Simulation summary

Q: What does PBE0-1/3 give for ordered Hf₀.₇₅Zr₀.₂₅O₂ (space group P4̄m2) (-2.25% biaxial strain in the (100) plane)?
A: The calculated band gap is 7.51 eV.

Task: estimate the DD-r2SCANH result for Sn₃PO₄F₃ (space group R3).
Answer: calculated smallest direct gap 6.190 eV
In experiments on Sn3PO4F3 (R3), the band gap is 4.31 eV (powder, 295 K, diffuse reflectance).